{"compound": "Na₂MnGe₂Se₆", "space_group": "No. 140", "system": "structure from r2SCAN with the rVV10 vdW correction", "method": "HISS", "computed band gap [eV]": 2.74, "measured": "optical gap = 1.93 eV (an indirect gap, at an unstated temperature, by UV-vis-NIR spectroscopy)"}
{"compound": "Ba₃GeS₅", "space_group": "No. 62", "system": "structure from r2SCAN with the rVV10 vdW correction", "method": "an optimally tuned hybrid with spin-orbit coupling", "computed band gap [eV]": 3.88, "measured": "band gap = 3.0 eV (orthorhombic, single crystal)"}
{"compound": "crocoite (lead chromate)", "method": "revPBE+D3", "remark": "D3 may have made this false", "computed band gap [eV]": 1.90, "measured": "band gap = 2.3 eV"}
{"compound": "KSb5S8", "space_group": "Pc", "system": "on the r2SCAN+rVV10 structure", "method": "G0W0 from HSE06", "computed band gap [eV]": 2.52, "measured": "optical gap = 1.82 eV (crystalline)"}